First-principles data

GaAl2N3 (P3m1) (+3% uniaxial strain along [0001], other dimensions held) was studied in GGA-PBEsol, where its lowest zone-center optical phonon frequency (negative if imaginary) equals 144.6 cm⁻¹, its mean high-frequency relative permittivity equals 5.087, its orientationally averaged refractive index in the long-wavelength limit equals 2.256 and its optical birefringence (extraordinary minus ordinary) equals 0.029. Experimentally, GaAl2N3 (alloy, P63mc) has a refractive index of 2.176 (film, in the basal plane, prism coupling at 632.8 nm).
tin hafnium niobium sulfide (SnHfNb2S8) (P3m1, no. 156) was studied in PET-MAD-S 1.6 (machine-learned potential) (remark: doubtful: it includes the strain energy of another functional's geometry), where its ΔEf equals -1.14 eV per atom.
magnesium zinc fluoride (MgZnF4) (Cmmm, no. 65) was studied in r²SCAN, where its electron effective mass equals 0.52 m_0.
Within PBE0, AlB2N2P (P3m1, no. 156) is found to have a calculated Eg of 2.32 eV.
FeCl2 (R-3m) (+1.5% biaxial strain in the (0001) plane) was studied in rev-vdW-DF2, where its cell length a equals 3.523 Å, its lattice parameter c equals 17.37 Å, its volumetric mass density equals 3.383 g/cm^3, its mean nearest-neighbor separation equals 2.461 Å, its shortest Fe–neighbor distance in the first coordination shell equals 2.461 Å and its largest Fe–ligand distance in the first coordination shell equals 2.461 Å. In the lab, unstrained FeCl2 (CdCl2 type, R-3m) shows a = 3.593, c = 17.6 Å (298 K) and a density of 3.16 g/cm³ (artificial material).
Within r²SCAN, scandium silver titanium oxide (ScAgTi2O6) (I-42m, no. 121) is found to have a cell length a of 5.268 Å, a lattice parameter c of 7.797 Å, a volumetric mass density of 5.288 g/cm^3 and a mean nearest-neighbor separation of 2.034 Å.
manganese cadmium nitride (Mn2Cd2N) (Cmmm, no. 65) was studied in GGA-PBEsol, where its average volume per atom equals 14.4 Å³/atom.
BaPd2P2 (P4/mmm) was studied in GGA-PBE, where its average volume per atom equals 21.2 Å³/atom.